{"formula": "Hg6SSe5", "sg": "R3, rhombohedral", "xc": "SevenNet-l3i5 (machine-learned potential)", "average volume per atom [Å³/atom]": 30}
{"formula": "HfZr2TiO8", "sg": "I-4, tetragonal", "case": "uniaxial strain ε = +2% along [001]", "xc": "PBEsol", "average volume per atom [Å³/atom]": 11}
{"formula": "K2NaCl3", "sg": "P-3m1, trigonal", "case": "P-3m1 configuration, 17% heteroatomic pairs", "xc": "SevenNet-l3i5 (machine-learned potential)", "average volume per atom [Å³/atom]": 29}
{"formula": "Cs5ClBr4", "sg": "I4/m, tetragonal", "xc": "PBEsol", "average volume per atom [Å³/atom]": 45}
{"formula": "Sc4GaN5", "sg": "R-3m", "xc": "MACE-MPA-0 (machine-learned potential)", "average volume per atom [Å³/atom]": 11}
{"formula": "InGa3Te4", "sg": "P3m1, trigonal", "xc": "PBE+D3(BJ)", "average volume per atom [Å³/atom]": 31}
{"formula": "Hf4ZrN5", "sg": "I4/mmm, tetragonal", "case": "+2% equibiaxial strain in (001)", "xc": "PET-MAD-S 1.6 (machine-learned potential)", "average volume per atom [Å³/atom]": 12}
{"formula": "InSbSeTe2", "sg": "R3m", "case": "-1.5% biaxial strain in the (0001) plane", "xc": "PET-MAD-S 1.6+D3(BJ) (machine-learned potential)", "average volume per atom [Å³/atom]": 29}
{"formula": "L12 CuPt3", "sg": "Pm-3m", "xc": "PBEsol", "average volume per atom [Å³/atom]": 14}
{"formula": "Mn3GeC", "sg": "Pm-3m", "xc": "MACE-MPA-0 (machine-learned potential)", "average volume per atom [Å³/atom]": 12, "measured": "Mn3GeC (I4/mcm): volume 11.68 Å³/atom (diffraction)"}
{"formula": "CoPdGe", "sg": "P4/nmm", "xc": "PBEsol", "average volume per atom [Å³/atom]": 13}
{"formula": "Sn2Pb5Si", "sg": "R3m, rhombohedral", "xc": "PBE", "average volume per atom [Å³/atom]": 39}
{"formula": "monoclinic CaC2-II", "xc": "PET-OMAD-S+D3(BJ) (machine-learned potential)", "average volume per atom [Å³/atom]": 15, "measured": "CaC2 (P-1): volume 16.32 Å³/atom (diffraction)"}
{"formula": "Fe3PdN", "sg": "Pm-3m", "xc": "r²SCAN", "average volume per atom [Å³/atom]": 11}
{"formula": "In4SbAs3", "sg": "P3m1", "case": "+0.8% biaxial strain in the (0001) plane", "xc": "GFN1-xTB (tight binding)", "average volume per atom [Å³/atom]": 30}
{"formula": "In3PAsSb", "sg": "Imm2, orthorhombic", "xc": "AM05", "average volume per atom [Å³/atom]": 29}
{"formula": "body-centered cubic Ru", "xc": "AM05", "average volume per atom [Å³/atom]": 14, "measured": "Ru (P63/mmc): volume 13.57 Å³/atom (diffraction)"}
{"formula": "Mg2AsCl", "sg": "P3m1, trigonal", "xc": "PBE+D3(BJ)", "average volume per atom [Å³/atom]": 23}
{"formula": "AlB5As6", "sg": "Amm2", "xc": "PBE+D3", "average volume per atom [Å³/atom]": 20}
{"formula": "cubic SrRuO3", "sg": "Pm-3m", "case": "at 7.5 GPa", "xc": "PBEsol", "average volume per atom [Å³/atom]": 12, "measured": "SrRuO3 (Pnma) at ambient pressure: volume 12.08 Å³/atom (diffraction)"}
{"formula": "WCoAl10", "sg": "R-3, rhombohedral", "xc": "PET-OMat-S (machine-learned potential)", "average volume per atom [Å³/atom]": 15}
{"formula": "Nb2CO", "sg": "R-3m, rhombohedral", "xc": "MACE-MPA-0 (machine-learned potential)", "average volume per atom [Å³/atom]": 12}
{"formula": "zinc-blende SiGe", "sg": "F-43m", "xc": "GFN1-xTB (tight binding)", "average volume per atom [Å³/atom]": 23}
{"formula": "Al5GaP6", "sg": "P31m, trigonal", "case": "-0.8% equibiaxial strain in (0001)", "xc": "PET-MAD-S 1.6 (machine-learned potential)", "average volume per atom [Å³/atom]": 20}
{"formula": "ReO3-type WO3", "xc": "WC", "average volume per atom [Å³/atom]": 14, "measured": "WO3 (P21/c): volume 13.24 Å³/atom (diffraction)"}
{"formula": "NaLiMg2F6", "sg": "Amm2, orthorhombic", "case": "-2% equibiaxial strain in (100)", "xc": "PBEsol+D3", "average volume per atom [Å³/atom]": 10}
{"formula": "WMoS2Se2", "sg": "P-6m2, hexagonal", "case": "-1.5% equibiaxial strain in (0001)", "xc": "GFN1-xTB (tight binding)", "remark": "doubtful: it relaxed to a cell whose proportions differ from the given one's by over 8%", "average volume per atom [Å³/atom]": 18}
{"formula": "NaLiAl2Se4", "sg": "C2221, orthorhombic", "xc": "PET-OMat-S (machine-learned potential)", "average volume per atom [Å³/atom]": 26}
{"formula": "L11 PtCu", "sg": "R-3m", "case": "-0.5% biaxial strain in the (0001) plane", "xc": "r²SCAN", "average volume per atom [Å³/atom]": 14}
{"formula": "Mg6CdZnSe8", "sg": "Cmmm, orthorhombic", "xc": "LDA", "average volume per atom [Å³/atom]": 20}
{"formula": "Fe3PtNi4", "sg": "R-3m, rhombohedral", "xc": "PBEsol", "average volume per atom [Å³/atom]": 11}
{"formula": "GeBiSbS4", "sg": "R3m, rhombohedral", "xc": "optB88-vdW", "average volume per atom [Å³/atom]": 24}